DFT results

Compound; Symmetry; Method; Result; experiment
PrAs; Fm-3m; revTPSS; mean atomic volume 27.6 Å³ per atom; volume = 26.96 Å³/atom (diffraction)
HgCr2Se4; Fd-3m, cubic; BEEF-vdW; total magnetic moment per atom 0.86 μ_B/atom; saturation moment per atom = 0.806 μB (spinel)